Simulation summary

| crystal | theory | density [g/cm³] | mean distance to the nearest neighbour [Å] | lattice constant a [Å] | mean distance from the In site to its 4 nearest neighbours [Å] | observed |
|---|---|---|---|---|---|---|
| damiaoite (PtIn₂) | PBE | 10.46 | 2.797 | 6.460 | 2.797 | density = 10.94 g/cm³ (damiaoite, given as specific gravity), a = 6.364 Å (diffraction) |